Computed values

* O2Ti (space group Fm-3m), on the lattice of ZrO2: LDA (VWN) hole mass (harmonic mean over directions) 0.581 m_e [measured: unstrained O2Ti (anatase, I41/amd): hole mass = 0.8 m_e]
* CoFe4Mn3 (space group C2/m): MEAM (force field) (remark: without LO-TO splitting) highest zone-center phonon 289 cm-1
* GeSn (space group F-43m): DFT (PBEsol) Vickers hardness (empirical estimate) 4.587 GPa, longitudinal speed of sound in a polycrystal 4.087 km/s, transverse speed of sound in a polycrystal 2.337 km/s, elastic Debye temperature 252.9 K
* Hf2TiO6 (space group P-3m1), on the lattice of Hf2ZrO6: DFT (PBE) theoretical smallest direct gap 1.832 eV
* AsBiCl12K4 (space group R-3m): PW91 (remark: doubtful: it includes the strain energy of another functional's geometry) formation energy -1.4 eV/atom
* MgO2Zn (space group P-4m2), -1.2% biaxial strain in the (001) plane: GW (G₀W₀@PBE) theoretical smallest direct gap 3.606 eV [measured: MgO2Zn (alloy, P63mc): band gap = 4.5 eV (film)]
* delafossite AlCuO2 (space group R-3m): rVV10+U volume 10 Å³/atom [measured: volume = 10.04 Å³/atom (diffraction)]
* AsCl2CsSr2 (space group P-6m2), +0.75% shear strain between [0001] and [1-100]: DFT (PBEsol) energy relative to the unstrained cell 0.068 meV/atom, shear stress 0.086 GPa